DFT results

formula & symmetry & case & method & atomic volume [Å³ per atom] & experimental value \\
\hline
cubic Bi3 Nb4 Rh4 Sb1 & P4̄3m & - & r2SCAN meta-GGA & 21 & - \\
TiIrPtAu & Pmmm & - & DFT-LDA & 15 & - \\
cubic Ca2Sn & Fm-3m & - & r2SCAN+D3(BJ) & 35 & - \\
rhombohedral B1 F1 Te1 & R3m & - & rev-vdW-DF2 & 20 & - \\
tetragonal Be2 Cd1 Mg1 Se4 & I4̄ & - & r2SCAN meta-GGA & 22 & - \\
trigonal Al2 As1 In4 P5 & P3m1 & - & HSE06 hybrid DFT & 24 & - \\
monoclinic Ca1 Mg5 Se6 & C2/m & +0.5% biaxial strain in the (100) plane & r2SCAN+rVV10 & 21 & - \\
orthorhombic Al3 Hf1 Ir3 Mg3 Ti2 & Imm2 & - & PET-OMAD-S+D3(BJ) (machine-learned potential) & 15 & - \\
tetragonal Hg1 Mg1 Se2 & I4̄2d & - & GGA-PBEsol & 27 & - \\
Ge3Sn2S5Se5 & P3m1 & - & rVV10 & 23 & - \\
GaAlB2N4 & Amm2 & -0.75% biaxial strain in the (001) plane & r2SCAN meta-GGA & 8 & - \\
TlGaSSe & P63mc & - & HSE06+D3(BJ) & 24 & - \\
orthorhombic Al1 In1 Ra1 Te4 & I222 & -1.2% uniaxial strain along [100] & r2SCAN meta-GGA & 39 & - \\
orthorhombic In1 N4 Sc1 Y2 & Pmm2 & -2.4% uniaxial strain along [001] & r2SCAN meta-GGA & 13 & - \\
orthorhombic Au8 Nb1 Ta1 & Cmmm & - & DFT-LDA & 17 & - \\
hexagonal Se2 W1 & P6₃mc & - & r2SCAN+D3(BJ) & 21 & Se2 W1 (P63/mmc): volume = 20.15 Å³/atom (diffraction) \\